Computed values

Formula  Space group  System  lab value  Method  Remark  Result
GeBi2Te4  #166  uniaxial strain ∥ [1-100]: +1.5%  unstrained GeBi2Te4 (R-3m): highest zone-centre phonon 152 cm⁻¹ (single crystal, 300 K, Raman scattering)  LDA  without LO-TO splitting  top zone-centre optical mode 151 cm⁻¹
Cu2CdGeTe2Se2  #42  -  -  HSE06  -  ΔHf -0.4 eV/atom
InAl3P2As2  R3m  at 2 GPa  -  LDA  -  cell volume per atom 22 Å3/atom
LaSb2O4I  #123  -  -  B3LYP+SOC  -  calculated energy gap 1.3 eV
AuHg2InTe4  #121  -  -  r2SCAN  -  GH 15.07 GPa; VRH-averaged elastic modulus E 40.60 GPa; single-crystal elastic constant C11 55.77 GPa; single-crystal elastic constant C12 38.34 GPa; single-crystal elastic constant C13 38.38 GPa; single-crystal elastic constant C33 55.38 GPa
SiO2 (silica)  #72  (010) biaxial strain, ε∥ = -3.6%, ε⊥ = 0  unstrained SiO2 (phase not stated): electronic permittivity 2.37; unstrained SiO2 (quartz, P3121): refractive index 1.553 (at 589.3 nm, 293 K)  r2SCAN  -  lowest optical phonon frequency at Γ (imaginary shown as negative) -88.50 cm⁻¹; one-third of the trace of the high-frequency dielectric tensor 2.433; directionally averaged long-wavelength refractive index 1.560
Co2B (dicobalt boride)  #140  -  volume 8.85 Å³/atom (diffraction)  MS1  -  cell volume per atom 9 Å3/atom
IrAsTe  #31  ε_biax = +1% in the (100) plane  unstrained IrAsTe (pyrite-type derivative): density 11.19 g/cm³ (298 K, X-ray density)  r2SCAN  -  cell length a 3.913 Å; cell length b 5.117 Å; lattice constant c 6.272 Å; calculated density 10.44 g cm⁻³; nearest-neighbor distance averaged over all atoms 2.552 Å; shortest bond length from As to its first coordination sphere 2.506 Å